{"compound": "Ta3Cr2", "space_group": "I4/mmm", "system": "+3.6% (001) biaxial strain, out-of-plane dimension fixed", "method": "r²SCAN", "theoretical E_gap [eV]": 0.00}
{"compound": "Hg3ZnS2Se2", "space_group": "Cmm2", "method": "PET-OMat-S+D3(BJ) (machine-learned potential)", "ΔHf [eV atom⁻¹]": -0.31}
{"compound": "PbSiGe2", "space_group": "Pmm2", "system": "cell parameters taken from SnSiGe2", "method": "PBEsol", "bulk modulus K [GPa]": 68}
{"compound": "Hf2SnS4Se2", "space_group": "P3m1", "method": "rev-vdW-DF2", "directional harmonic mean hole mass ⟨1/mh*⟩⁻¹ [m0]": 0.316}
{"compound": "NdOI", "space_group": "P4/nmm", "method": "MS0", "net magnetization [μ_B/atom]": 1.00}
{"compound": "Ca3SiO", "space_group": "Pnma", "measured": "volume 20.98 Å³/atom (diffraction)", "method": "r²SCAN", "volume per atom [Å³ per atom]": 20.9}
{"compound": "LaNa2BiS4", "space_group": "P-1", "system": "-3% uniaxial strain along [001]", "method": "PBEsol", "me* [m0]": 0.89}
{"compound": "Li2SnF6", "space_group": "P321", "system": "+2% equibiaxial strain in (10-10)", "method": "PBEsol", "volume per atom [Å³ per atom]": 11.8}